{"compound": "chalcopyrite-type zinc germanium phosphide", "system": "(110) biaxial strain, ε = +0.5%", "method": "DFT (PBEsol)", "minimum optical phonon frequency ω_min at the Γ point (imaginary modes negative) [1/cm]": 93.96}
{"compound": "triclinic Ca3 Ge2 Sn1 Te6", "space_group": "P1", "method": "DFT (PBEsol)", "remark": "doubtful", "average electronic part of the relative permittivity": 18.58, "direction-averaged n(0)": 4.311}
{"compound": "hexagonal Al1 Cu1 Nb1", "space_group": "P6_3/mmc", "method": "DFT (PBEsol)", "minimum optical phonon frequency ω_min at the Γ point (imaginary modes negative) [1/cm]": 53.81}
{"compound": "MgV2Cl6", "space_group": "C2/m", "method": "r2SCAN+D3(BJ)", "remark": "not the ground state", "net spin moment [μ_B/atom]": 0.7}
{"compound": "cubic K2 Na1 P1", "space_group": "F-43m", "method": "HSE06 hybrid DFT", "theoretical bandgap [eV]": 1.6}
{"compound": "orthorhombic Ga1 In1 S3", "space_group": "Cmc2_1", "system": "(010) biaxial strain, ε = +1.5%", "method": "HSE06+D3", "theoretical bandgap [eV]": 2.7, "observed": "unstrained Ga1 In1 S3 (P61): band gap 2.73 eV (imaging spectroscopic ellipsometry)"}
{"compound": "rhombohedral vanadium diboride (VB2)", "space_group": "R-3m", "system": "in the unit cell of CrB2", "method": "vdW-DF-cx", "N(E) within ~0.2 eV of E_F [states/eV per atom]": 0.172}
{"compound": "rhombohedral F6 Re1 Sr1", "space_group": "R-3", "method": "DD-RSH-CAM", "theoretical bandgap [eV]": 9.0}
{"compound": "orthorhombic Ga5 Ti3", "space_group": "Pmmm", "method": "PET-MAD-S 1.6 (machine-learned potential)", "remark": "without LO-TO splitting", "highest-frequency Γ mode without LO–TO splitting [1/cm]": 288}
{"compound": "tetragonal Cd1 O2 Zn1", "space_group": "P4/mmm", "system": "uniaxial strain ε = +1.2% along [001]", "method": "HSE06 hybrid DFT", "minimum optical phonon frequency ω_min at the Γ point (imaginary modes negative) [1/cm]": -131.9}
{"compound": "monoclinic Ca1 N2 Sb2 Sr1", "space_group": "Pm", "method": "r2SCAN meta-GGA", "theoretical density [g/cm3]": 4.909, "mean NN distance [angstrom]": 2.163, "avg. distance from Ca to its 4 NNs [angstrom]": 2.536, "avg. distance from Sr to its 4 NNs [angstrom]": 2.559}
{"compound": "Ta3NbPt", "space_group": "Cm", "method": "r2SCAN meta-GGA", "ΔE_f [eV atom⁻¹]": -0.2}